| crystal | space group | system | theory | remark | cell volume per atom [Å3/atom] | experiment |
|---|---|---|---|---|---|---|
| krypton | No. 225 | P = 4.5 GPa | MACE-MPA-0+D3(BJ) (machine-learned potential) | - | 26 | - |
| PbCd2HgSe4 (lead cadmium mercury selenide) | No. 39 | - | PET-OMat-S (machine-learned potential) | - | 33 | - |
| Sc4PSeS2 | No. 10 | +2% isotropic strain within the (100) plane | GGA-PBEsol | - | 18 | - |
| Hg3Zn4Te7 (mercury zinc telluride) | No. 160 | R3m atomic arrangement with 14% mixed pairs | r²SCAN | - | 31 | - |
| fcc gold | - | +2.4% strain applied along the [110] axis | PET-OMat-S (machine-learned potential) | - | 18 | unstrained Au (Fm-3m): volume 16.96 Å³/atom (diffraction) |
| Ru3Ir2Ni2 | R-3m | - | MACE-MPA-0 (machine-learned potential) | - | 13 | - |
| RuAsSe | No. 4 | +2% isotropic strain within the (001) plane | r²SCAN | - | 18 | - |
| CaCoSn2 intermetallic | No. 129 | P = 6 GPa | PET-OMat-S (machine-learned potential) | doubtful: it relaxed to a cell whose proportions differ from the given one's by over 8% | 21 | - |